With GGA-PBE, we obtain for ordered Sc0.5In0.5N (space group P4/mmm) (remark: doubtful) a hole effective mass (harmonic mean over directions) of 0.527 m_e.

With MACE-MPA-0 (machine-learned potential), we obtain for VP (space group P6_3/mmc) a cell volume per atom of 13.3 Å³/atom.

Calculations on rock-salt ZrC (space group Fm-3m) (+3% biaxial strain in the (001) plane) with GGA-PBE yield a D(E) averaged from about 0.2 eV below to about 0.2 eV above E_F of 0.149 states/eV per atom, a free-carrier plasma energy averaged over all directions of 3.231 eV, a free-carrier plasma energy in the ab plane of 3.256 eV, an ω_p ∥ c of 3.180 eV, an orientation-averaged ρλ product of 29.65 10⁻¹⁶ Ω m² and a basal-plane ρλ of 28.72 10⁻¹⁶ Ω m².

Calculations on GaAlP2 (space group P-4m2) (+2% biaxial strain in the (001) plane) with GFN1-xTB (tight binding) yield a strain energy per atom of 5.445 meV/atom and a ⟨σ_∥⟩ (tension positive) of 1.952 GPa.

Calculations on AuIn2 (space group Fm-3m) (at 4 GPa) with GGA-PBEsol yield an elastic stiffness c44 of 28.66 GPa, a VRH Poisson's ratio of 0.378, a polycrystalline P-wave velocity of 3.453 km s⁻¹, a polycrystalline shear wave velocity of 1.529 km s⁻¹ and an elastic-constant Debye temperature T_D of 183.2 K. In experiments on AuIn2 (CaF2 type, Fm-3m) at ambient pressure, the Debye temperature is 187 K (calorimetric, from 1.4-4.2 K heat capacity, low-temperature calorimetry).

With GGA-PBEsol, we obtain for NaRhO2 (space group R-3m) (on the lattice of CuRhO2) (remark: without LO-TO splitting) a highest-frequency Γ mode without LO–TO splitting of 770 cm-1.

Calculations on Ti (space group P6/mmm) (-1% uniaxial strain along [1-100]) with GGA-PBEsol yield a D(E) averaged from about 0.2 eV below to about 0.2 eV above E_F of 0.946 states/eV per atom, an average Fermi velocity of 2.335 10⁵ m/s, a free-carrier plasma energy averaged over all directions of 3.319 eV, an orientation-averaged ρλ product of 13.70 10⁻¹⁶ Ω m², a strain energy per atom of 0.890 meV/atom and a σ (uniaxial, tension positive) of -1.651 GPa. In experiments on unstrained Ti (P63/mmc), the plasma energy is 2.52 eV (Drude fit by eye to infrared optical constants).

Calculations on IrCu2 (space group I4/mmm) with PW91 (remark: doubtful: it includes the strain energy of another functional's geometry) yield a ΔE_f of 0.15 eV/atom.

With PET-OMat-S (machine-learned potential), we obtain for TiWC (space group P3m1) a G_H of 108.8 GPa, an aggregate Young's modulus Y (VRH) of 280.8 GPa, an elastic stiffness c11 of 424.6 GPa, an elastic stiffness c12 of 116.0 GPa, an elastic stiffness c13 of 134.9 GPa and an elastic stiffness c33 of 389.4 GPa.

Calculations on TiSiC2 (space group P3m1) (+1.5% uniaxial strain along [11-20]) with GGA-PBEsol yield a bulk modulus B_0 of 172 GPa.

Calculations on B2NP (space group Cm) with LDA yield a cell volume per atom of 9.5 Å³/atom.

With optB86b-vdW, we obtain for β′-MgAg a D(E) averaged from about 0.2 eV below to about 0.2 eV above E_F of 0.282 states/eV per atom, an average Fermi velocity of 12.71 10⁵ m/s, a free-carrier plasma energy averaged over all directions of 8.491 eV and an orientation-averaged ρλ product of 9.160 10⁻¹⁶ Ω m².

With GGA-PBEsol, we obtain for TiNbMoAl (space group F-43m) (on the lattice of TiNbMoRu) an average Fermi velocity of 2.416 10⁵ m/s, a G_H of 57.41 GPa, an aggregate Young's modulus Y (VRH) of 158.0 GPa, an elastic stiffness c11 of 258.2 GPa, an elastic stiffness c12 of 189.7 GPa and an elastic stiffness c44 of 81.11 GPa.

Calculations on ScNi2In (space group Fm-3m) with GGA-PBEsol yield a calculated density of 7.775 g/cc, an average distance from each atom to its closest neighbor of 2.679 angstrom, a cell length a of 6.187 angstrom and an average of the 8 shortest interatomic distances from the In site of 2.679 angstrom.

Calculations on SrPbTe2 (space group P4/mmm) with GGA-PBEsol yield a cell volume per atom of 35.0 Å³/atom.

Calculations on InI (space group Cmcm) (at 2 GPa) with GGA-PBEsol yield a calculated lowest direct bandgap of 0.710 eV.

With GLLB-SC, we obtain for wurtzite AlN (space group P6_3mc) (+1% biaxial strain in the (10-10) plane, other dimensions held) an average electron effective mass of 0.31 m_e.

Calculations on B3 ZnO with GGA-PBEsol yield an E − E_WZ of 6.82 meV/atom.

With MACE-MPA-0 (machine-learned potential), we obtain for IrAgCu2 (space group I-4m2) a cell volume per atom of 14.1 Å³/atom.

With GGA-PBEsol, we obtain for Mo (space group Im-3m) a bulk modulus B_0 of 280 GPa. In the lab, it shows a bulk modulus of 263 GPa (bcc, polycrystal).

Calculations on antifluorite Rb2S (space group Fm-3m) (+0.8% biaxial strain in the (001) plane) with PBE+D3(BJ) (remark: doubtful) yield a hole effective mass (harmonic mean over directions) of 3.103 m_e.

With GGA-PBEsol, we obtain for β-SrCN2 (+0.8% biaxial strain in the (0001) plane) (remark: doubtful) a lattice thermal conductivity (κ_xx + κ_yy + κ_zz)/3 at room temperature of 9.232 W/m-K, a lattice thermal conductivity perpendicular to the c axis at room temperature of 8.874 W/m-K, a c-axis phonon thermal conductivity κ_ph at room temperature of 9.949 W/m-K and a κ_l,avg (300 K, no isotope scattering) of 9.265 W/m-K.

With Tersoff (force field), we obtain for ordered Ge0.75Si0.25 (space group P-4m2) (+3% uniaxial strain along [001]) a strain energy per atom of 6.836 meV/atom and a σ (uniaxial, tension positive) of 3.348 GPa.

With GGA-PBEsol, we obtain for sinoite (Si2N2O) (at 4 GPa) an elastic-constant Debye temperature T_D of 816.7 K.

With LDA, we obtain for ordered YAs0.5P0.5 (space group P4/mmm) an excess enthalpy over a mechanical mixture of Fm-3m YAs and Fm-3m YP of 9.336 meV/atom.

With r²SCAN, we obtain for rock-salt YAs (space group Fm-3m) (-3% biaxial strain in the (001) plane) a D(E) averaged from about 0.2 eV below to about 0.2 eV above E_F of 0.086 states/eV per atom, a free-carrier plasma energy averaged over all directions of 2.076 eV, an ω_p ∥ c of 1.957 eV, an orientation-averaged ρλ product of 78.81 10⁻¹⁶ Ω m², a basal-plane ρλ of 74.89 10⁻¹⁶ Ω m² and a (ρλ)_c of 88.03 10⁻¹⁶ Ω m².

Calculations on strontiofluorite (SrF2) (+0.75% biaxial strain in the (110) plane) with GW (G0W0@PBEsol) yield a calculated energy band gap of 10.19 eV.

With r²SCAN, we obtain for TaWMo (space group I4mm) a room-temperature resistivity of 4.0 μΩ·cm.

Calculations on AlBAs2 (space group P-4m2) (+1% uniaxial strain along [100], other dimensions held) with optB88-vdW yield a strain energy per atom of 0.987 meV/atom and a σ (uniaxial, tension positive) of 1.670 GPa.

Calculations on wurtzite ZnS (+2% biaxial strain in the (0001) plane) with PET-OMat-S (machine-learned potential) yield a strain energy per atom of 7.252 meV/atom and a ⟨σ_∥⟩ (tension positive) of 2.705 GPa.

With B3LYP, we obtain for ordered In0.75Ga0.25N (space group P-4m2) a calculated lowest direct bandgap of 1.308 eV.

With SevenNet-l3i5 (machine-learned potential), we obtain for InGaN2 (space group R-3m) (+2% uniaxial strain along [0001]) a cell volume per atom of 11.5 Å³/atom.